DFT results

Compound, Symmetry, System, Functional, Remark, Bulk modulus [GPa], observed
LiMg2AlSe4, I-4, -, HSE12+SOC, -, 46, -
ZrPtAu7, Imm2, -, SevenNet-0 (machine-learned potential), -, 135, -
NbTiN, P4/nmm, -, r2SCAN, -, 210, -
CeYNi2Bi2, P-4m2, -, PET-OMat-S (machine-learned potential), -, 77, -
CsNa2SbSe4, I-42m, -, r2SCAN, -, 19, -
SrCuF4, Cmcm, -, PET-OMat-S (machine-learned potential), -, 56, -
CoAu3, I4/mmm, -, EAM (force field), not the ground state, 180, -
GaAl2Bi3, P3m1, -, optPBE-vdW, -, 37, -
TaAu3, I4/mmm, -, r2SCAN, -, 199, -
PuSb, Fm-3m, -, LDA, -, 69, bulk modulus 68 GPa
InAlS3, P63/mmc, -, PBEsol, -, 85, -
SrCr2O5, P21/m, on the lattice of SrV2O5, PBEsol, -, 67, -
PtPd2Mg, P4/mmm, -, PET-MAD-S 1.6 (machine-learned potential), -, 138, -
HfS2, R-3m, -, rev-vdW-DF2, -, 38, HfS2 (P-3m1): bulk modulus 31.9 GPa
Hf4Fe3Zn, P4/mmm, -, r2SCAN, -, 164, -
CuSnSiP3, Cm, -, PET-OMat-S (machine-learned potential), -, 74, -
CrCoGe, P-62m, -, PBEsol, -, 190, -
ordered Pb2MgSe2.5Te0.5, P-3m1, on the lattice of Pb4Cd2Se5Te, PBEsol, -, 51, -
Sr2LaNbO6, C2/m, -, MACE-MPA-0 (machine-learned potential), -, 121, -
ZrLiGe, I4/mmm, -, PET-OMat-S (machine-learned potential), -, 72, -
RhCoHgAl, F-43m, -, MACE-MPA-0 (machine-learned potential), -, 168, -
VRuFeIn, F-43m, -, r2SCAN, "doubtful: a missing or small moment may come from starting with too little spin, or none", 219, -
ZnPd2In, Fm-3m, -, PBEsol, -, 152, -
ScCl3, P63/m, -, PBEsol, -, 11, -
Cr7Ru, I4/mmm, -, MACE-MPA-0 (machine-learned potential), -, 209, -
NbCuAl, Imma, on the lattice of ZrCuAl, HSE06, -, 92, -
TiNi4, R-3m, -, PBEsol, -, 192, -
Pt6Cu3AlIn2, C2/m, -, PBEsol, -, 204, -
Mg6SnAl, P4/mmm, on the lattice of Mg6GaAl, SevenNet-l3i5 (machine-learned potential), -, 51, -
Mg6ZnGa2, P-62m, -, r2SCAN, -, 51, -
AgGaSe2O8, C2/m, -, MACE-MPA-0 (machine-learned potential), -, 41, -
TaIr2, Fd-3m, on the lattice of TaCo2, SevenNet-l3i5 (machine-learned potential), -, 617, -